crystal  symmetry  case  functional  result  measured
K2AgVS4  Fddd  -  r2SCAN+rVV10  average volume per atom 25.3 Å³/atom  volume = 26.18 Å³/atom (diffraction)
tetragonal Pb2CsBr4Cl  I4/mcm  -  r2SCAN+rVV10  magnetic moment per atom 0.00 μB per atom  -
Ba3MgS4  I-43m  -  PBE  crystallographic density Dx 4.27 g/cm³; E_hull (compound itself excluded from the hull) 166 meV/atom; cohesive energy 4.22 eV/atom  -
cubic WAgCs2Br6  Fm-3m  -  r2SCAN+rVV10  maximum local moment m_max 1.96 Bohr magnetons; Js 0.00 T; lowest energy among non-FM spin configurations, referenced to FM -7 meV per magnetic atom  -
rhombohedral Mn3OC2N4  R-3m  -  r2SCAN  average volume per atom 11.1 Å³/atom  -
trigonal Au2EuNa2  P-3m1  -  PBE  magnetic moment per atom 0.00 μB per atom  -
orthorhombic VZrP  Pnma  -  PBE  bulk modulus B0 178 GPa  -
Mn2O(OH)Br2  Pm  -  r2SCAN+rVV10  maximum local moment m_max 3.96 Bohr magnetons; Js 0.00 T; lowest energy among non-FM spin configurations, referenced to FM -34 meV per magnetic atom  -
hexagonal Ti3LiC2  P63/mmc  no spin  r2SCAN  average volume per atom 13.8 Å³/atom  -
monoclinic Ni2YB2  C2/c  -  PBE  bulk modulus B0 163 GPa  -
trigonal LuCaRbSe3  P3m1  -  r2SCAN+rVV10  crystallographic density Dx 5.26 g/cm³; cohesive energy 4.64 eV/atom  -
hexagonal NiRbF3  P63/mmc  -  r2SCAN+U  crystallographic density Dx 4.61 g/cm³; E_hull (compound itself excluded from the hull) 12 meV/atom  NiRbF3 (6H, P63/mmc): density = 4.74 g/cm³ (powder, X-ray density, X-ray diffraction)
BiAuOS  Cmme  -  r2SCAN+rVV10  average volume per atom 18.1 Å³/atom  -
Na2SnSe2  P-3m1  -  HSE06  calculated Eg^dir 1.85 eV  -
anti-rutile Ti2N  -  -  r2SCAN  average volume per atom 12.3 Å³/atom  volume = 12.37 Å³/atom (diffraction)
monoclinic PtK2Se6  C2/c  no spin  r2SCAN+rVV10  crystallographic density Dx 4.63 g/cm³; cohesive energy 3.28 eV/atom  -